Simulation summary

Formula; Symmetry; Case; Functional; Average volume per atom [A^3/atom]; expt.
ferroelectric NbLiO₃; R3c, No. 161; -; LAK; 11; volume 10.62 Å³/atom (293 K, diffraction)
BaCdSn₂Te₄ (barium cadmium tin telluride); P2/m, No. 10; -; DFT-r2SCAN; 34; -
PdAg₃ intermetallic; P6₃/mmc, No. 194; -; DFT-PBEsol; 16; -
BiLaNa₂Se₂S₂; P2/m, No. 10; -; DFT-r2SCAN; 26; -
Ba₄ZnO₅ (barium zinc oxide); I4, No. 79; -; DFT-PBEsol; 19; -
HfTi₃O₈ (hafnium titanium oxide); Pm, No. 6; -; DFT-r2SCAN; 17; -
Ba₂Cu₃Ga intermetallic; Pmm2, No. 25; -; BEEF-vdW; 27; -
Ta2TiCo9; P-3m1; -3% biaxial strain in the (0001) plane; DFT-PBEsol; 11; -
δ′-Ti2N; I41/amd; -; PET-OMat-S (machine-learned potential); 13; volume 12.58 Å³/atom (diffraction)
VW₃GeSi₇; P4mm, No. 99; -; PET-MAD-S 1.6 (machine-learned potential); 13; -
2H-AlCuO₂; P6₃/mmc, No. 194; -; DFT-PBEsol; 10; volume 9.99 Å³/atom (diffraction)
LaCaSi4; I-4m2; -; SOGGA; 20; -